Computed values

Compound, Symmetry, Case, expt., Theory, Remark, Result
HfTi2O6, I4/mmm, -, -, GGA-PBEsol, -, formation energy per atom -3.12 eV/atom
NaLiSe, F-43m, -1.5% biaxial strain in the (001) plane, -, GGA-PBE, -, density ρ 2.699 g/cc; average nearest-neighbour interatomic distance 2.792 Å; shortest Na–X distance (X in the first shell) 2.792 Å; longest center-to-vertex distance in the Na coordination polyhedron 2.792 Å; lattice strain perpendicular to the (001) planes 0.917 %
B2 TiRu, -, at 1.5 GPa, -, PET-OMat-S (machine-learned potential), without LO-TO splitting, top zone-centre optical mode 218 cm^-1
Ru2CoNiSi8, P2/m, -, -, PET-OMat-S (machine-learned potential), -, lowest q = 0 optical phonon frequency ν_opt (minus sign if imaginary) -115.5 cm^-1
AgThCuS3, Cmcm, -, -, r²SCAN, -, lowest q = 0 optical phonon frequency ν_opt (minus sign if imaginary) 23.41 cm^-1
α-cristobalite SiO2, P4_12_12, -, "volume = 14.36 Å³/atom (301 K, diffraction)", DFT-LDA, -, volume per atom 13.8 Å3/atom
Zn3In2S6, P3m1, +0.75% uniaxial strain along [1-100], unstrained Zn3In2S6 (P3m1): band gap = 2.8 eV (optical absorption), r2SCAN+D3(BJ), -, theoretical VBM–CBM gap 0.35 eV
RhAl, R-3m, on the lattice of CoAl, -, GGA-PBEsol, -, electronic density of states near the Fermi level (within about 0.2 eV) 0.541 states/eV per atom; avg. Fermi velocity v_F 6.552 10⁵ m/s; G_Hill 128.1 GPa; VRH Young's modulus 342.8 GPa; c11 557.7 GPa; c12 205.2 GPa
Ta2Nb2WP5, R-3m, -, -, PET-OMat-S (machine-learned potential), -, formation energy per atom -0.33 eV/atom
SbNbSe4, P-6m2, on the lattice of SbNbS4, -, GGA-PBE, -, electronic density of states near the Fermi level (within about 0.2 eV) 0.654 states/eV per atom
Ruddlesden-Popper K3Mn2F7, -, -, -, r²SCAN, -, magnetic moment per atom 0.00 μ_B/atom
ZrTiVN3, P3m1, -0.8% uniaxial strain along [1-100], -, GGA-PBE, -, electronic density of states near the Fermi level (within about 0.2 eV) 0.515 states/eV per atom
Lu3In2As5, C2/m, -, -, DFT-LDA, doubtful, formation energy per atom -0.80 eV/atom
In5GaP6, P31m, -, -, GGA-PBE, -, K_0 62 GPa
GeSi13, R3m, +1% biaxial strain in the (0001) plane, -, GGA-PBE, -, cell parameter a 3.920 Å; unit cell dimension c 66.22 Å; density ρ 2.475 g/cc; average nearest-neighbour interatomic distance 2.373 Å; shortest Si–X distance (X in the first shell) 2.363 Å; longest center-to-vertex distance in the Si coordination polyhedron 2.425 Å
ScInSi2O7, C2, -, -, GGA-PBEsol, -, formation energy per atom -2.74 eV/atom
OsRh3B8, Amm2, -, -, SevenNet-l3i5 (machine-learned potential), -, G_Hill 111.7 GPa; VRH Young's modulus 296.2 GPa
ordered ZnSe0.5Te0.5, Pm, -1.5% biaxial strain in the (001) plane, -, GGA-PBEsol, -, average electron effective mass 0.09 m_e
Ba3Lu2S6, I4/mmm, -, -, PET-OMAD-S (machine-learned potential), -, K_0 49 GPa
CdZn2Te3, P3m1, -1% uniaxial strain along [1-100], -, HSE06@PBE, -, theoretical direct band gap 1.444 eV
InGa3Al2P2As4, P1, -, -, r²SCAN, -, "E − E(P1 order, 50% unlike pairs) 1.566 meV atom⁻¹"
rocksalt CsI, -, +3% biaxial strain in the (001) plane, -, GGA-PBEsol, -, direction-averaged hole mass m_h (harmonic mean) 1.131 m_e; ΔE vs. the undeformed cell 7.010 meV atom⁻¹; ⟨σ_∥⟩ (tension positive) 0.634 GPa
Hf2Au3Al3, Amm2, -, -, GGA-PBEsol, -, theoretical VBM–CBM gap 0.00 eV
V2WMoTe8, P3m1, -, -, rev-vdW-DF2, -, magnetic moment per atom 0.14 μ_B/atom
GeSiO4, I41md, "+1% uniaxial strain along [110], other dimensions held", -, GGA-PBEsol, -, average nearest-neighbour interatomic distance 1.792 Å; shortest Si–X distance (X in the first shell) 1.769 Å; longest center-to-vertex distance in the Si coordination polyhedron 1.874 Å
CuCrHfSe4, P2/m, "+2% uniaxial strain along [001], other dimensions held", -, HSE, -, magnetic moment per atom 0.43 μ_B/atom
MoP, Pnma, -, MoP (P-6m2): volume = 14.35 Å³/atom (diffraction), DFT-LDA, -, volume per atom 14.0 Å3/atom
TaWSe2Te2, P-6m2, -, -, rev-vdW-DF2, -, cell parameter a 3.487 Å; unit cell dimension c 13.48 Å; density ρ 9.104 g/cc; average nearest-neighbour interatomic distance 2.673 Å; shortest Te–X distance (X in the first shell) 2.731 Å; longest center-to-vertex distance in the Te coordination polyhedron 2.731 Å
Eu2NiSi12, P4/nbm, -, -, PBE+U, -, maximum local spin moment 6.700 μB
LaAgSeTe, R3m, at 4 GPa, -, HSE06@PBE, "doubtful: the cells may differ in a second way, such as a distortion that only some of them made, so their differences needn't come from the stated change", theoretical VBM–CBM gap 1.71 eV
K4CrPtF12, R-3m, +1.5% biaxial strain in the (0001) plane, -, GGA-PBEsol, -, maximum local spin moment 1.905 μB
ordered Mg0.5Zn0.5Se, Cm, -, -, r²SCAN, -, theoretical direct band gap 2.609 eV